Compound	Space group	Functional	Remark	Result	experiment
delafossite CuFeO2	-	DFT (r2SCAN)	-	maximum atomic magnetic moment μ_max 3.86 μ_B; saturation magnetisation μ_0M_s 0.00 T; energy change from FM to the most stable non-FM ordering -33.7 meV per magnetic atom	ordered moment 4.4 μB (for Fe, by neutron diffraction), saturation moment per atom 1.25 μB (delafossite, rhombohedral, powder, in a saturating field, 8 K, pulsed-field magnetization)
CsFeF4	P-62m	DFT (r2SCAN)	-	maximum atomic magnetic moment μ_max 3.93 μ_B; saturation magnetisation μ_0M_s 0.00 T; energy change from FM to the most stable non-FM ordering -98 meV per magnetic atom	-
As3POS5	Cm, No. 8	DFT (r2SCAN)	-	total magnetic moment per atom 0.00 μ_B/atom	-
AgMnF6	P-1, No. 2	r²SCAN+rVV10	the magnetic order is undecided	maximum atomic magnetic moment μ_max 2.37 μ_B; saturation magnetisation μ_0M_s 0.24 T; energy change from FM to the most stable non-FM ordering 1 meV per magnetic atom	-
Ag2InGaTe4	I-4, No. 82	r²SCAN+rVV10	-	calculated min. direct gap 0.68 eV	AgGa0.5In0.5Te2 (alloy, I-42d): band gap 1.12 eV (film, 295 K, optical absorption edge)
Gd3Pt5Se	I4/mmm, No. 139	DFT (r2SCAN)	-	bulk modulus 119 GPa	-
Ba2SbCl	R-3m, No. 166	DD-r²SCANH with spin-orbit coupling	-	calculated energy band gap 1.67 eV	-
Cs3Ni2I7	I4/mmm, No. 139	r²SCAN+U	-	total magnetic moment per atom 0.00 μ_B/atom	-
Ba2PtH4	I4/mmm, No. 139	hybrid DFT (HSE06)	-	calculated min. direct gap 2.57 eV	-
TiVCl6	Fdd2, No. 43	DFT-PBE	-	maximum atomic magnetic moment μ_max 2.06 μ_B; saturation magnetisation μ_0M_s 0.17 T; energy change from FM to the most stable non-FM ordering 18 meV per magnetic atom	-
Tl2CrBr4	P4/mmm, No. 123	r²SCAN+U+rVV10	-	formation energy from the elements -0.92 eV per atom	-
Mg3TeS2	Cmc21, No. 36	DD-RSH-CAM with spin-orbit coupling	-	calculated DD-RSH-CAM direct–fundamental gap difference E_g,dir − E_g 0.00 eV	-
PtTeSe	P3m1, No. 156	a Pourbaix diagram	-	dissolved plus gaseous atom fraction on an O- and H-free basis (pH = 1, E = 0.8 V) 67 %; V(O-containing solid products)/V(parent) at pH 1, E = 0.8 V 0.0; energy above the Pourbaix hull at pH = 1 and E = 0.8 V 0.40 eV per atom	-
Th3O2Te3Cl2	P21/m, No. 11	r²SCAN+rVV10	-	formation energy from the elements -2.53 eV per atom	-
CsNiWCl6	Pmma	r²SCAN+U+rVV10	-	density ρ 3.75 g/cc; energy relative to the most stable decomposition products 75 meV per atom	-
Li5Mn2AgP4	I-4	DFT (r2SCAN)	-	maximum atomic magnetic moment μ_max 3.78 μ_B; saturation magnetisation μ_0M_s 0.48 T; magnitude of the spin polarisation of the Fermi-level density of states 100 %; energy change from FM to the most stable non-FM ordering 80 meV per magnetic atom	-
KLi2Be3P3	P-31m, No. 162	r²SCAN+rVV10	-	G-modulus 40.3 GPa; Young's modulus 97.1 GPa	-
NaCuMnTe2	P63/mmc, No. 194	DFT (r2SCAN)	-	density ρ 5.14 g/cc; cohesion energy 3.15 eV per atom; density of states at the Fermi level 0.00 per eV per atom	-
Cs3RbI4	Pm-3m, No. 221	hybrid DFT (HSE06)	-	calculated min. direct gap 4.91 eV	-
NbW2Ni3B3	Amm2	DFT-PBE	-	V/N 10.7 Å³/atom	-
CaMnO3	Pnma, No. 62	r²SCAN+rVV10	-	total magnetic moment per atom 0.00 μ_B/atom	-
MnCoP	P4/nmm, No. 129	r²SCAN+rVV10	-	formation energy from the elements -0.62 eV per atom	-
LiFeF3	P-1, No. 2	DFT-PBE	-	calculated min. direct gap 0.74 eV	-
BaI2	I41/amd, No. 141	DFT-PBE	-	V/N 63.3 Å³/atom	BaI2 (Pnma): volume 42.18 Å³/atom (diffraction)